C2H10N2O5 (P21212), +2.4% biaxial strain in the (100) plane, other dimensions held by HSE06+D3 => theoretical smallest direct gap 5.152 eV, energy relative to the unstrained cell 1.407 meV/atom, mean in-plane stress, positive in tension 1.704 GPa
Fe2ZnGa (I4/mmm) by SCAN+rVV10 => net magnetic moment 0.0 μB/atom
orthorhombic Nb₅B₆ (Cmmm) by WC => density of states within about 0.4 eV of the Fermi level 0.288 states/eV per atom
hexagonal ScAuSn (P6̄2m) by revTPSS (remark: doubtful: it includes the strain energy of another functional's geometry) => formation energy -0.7 eV/atom
K2NaGeOF5 (I4mm) by SCAN+rVV10 (remark: doubtful: it includes the strain energy of another functional's geometry) => formation energy -2.8 eV/atom
tetragonal Ni₁₂In₃Sn (P4/mmm) by LDA => density of states within about 0.4 eV of the Fermi level 1.210 states/eV per atom, spin polarisation near the Fermi level -18.89 %, largest spin moment on one atom 0.219 μB
tetragonal SrPbIn₂Al₂Te₈ (P422) by PET-MAD-S 1.6 (machine-learned potential) => volume 35 Å³/atom
monoclinic RhCu₄Al₅ (C2/m), biaxially strained by +4.5% in the (010) plane by HISS => volume 15 Å³/atom
trigonal Na₂PtC₆N₆ (P3̄1m) by PBEsol => volume 17 Å³/atom
triclinic Fe₉O₁₀ (P1̄) by PBEsol (remark: not the ground state) => density of states within about 0.4 eV of the Fermi level 0.715 states/eV per atom, spin polarisation near the Fermi level -53.75 %, largest spin moment on one atom 3.618 μB
monoclinic Sc₅Co (C2/m), under biaxial strain of +1% in the (001) plane, other dimensions fixed by vdW-DF => density of states within about 0.2 eV of the Fermi level 1.368 states/eV per atom
orthorhombic CaHfN₂ (Imma), C2/m configuration by r²SCAN => density 7.995 g/cm³, mean distance to the nearest neighbour 2.272 Å, lattice constant a 6.555 Å, lattice constant b 9.390 Å, lattice constant c 6.656 Å
tetragonal Y₂NiO₄ (I4/mmm) by HISS (remark: doubtful) => hole mass (harmonic mean over directions) 0.884 m_e
gamma''-NbNi₃ (I4/mmm), -1% [001] uniaxial strain by PBEsol => volume 12 Å³/atom; vs experiment: unstrained NbNi3 (I4/mmm): volume 12.14 Å³/atom (diffraction)
orthorhombic Mn₂IrCo₂PdAl₂ (Pmmm) by SevenNet-l3i5 (machine-learned potential) => energy relative to the P-4m2 order 83.37 meV/atom
tetragonal Zr₂VNiGe₂ (P4̄m2) by r²SCAN => density of states within about 0.2 eV of the Fermi level 0.592 states/eV per atom, spin polarisation near the Fermi level 15.64 %, largest spin moment on one atom 1.374 μB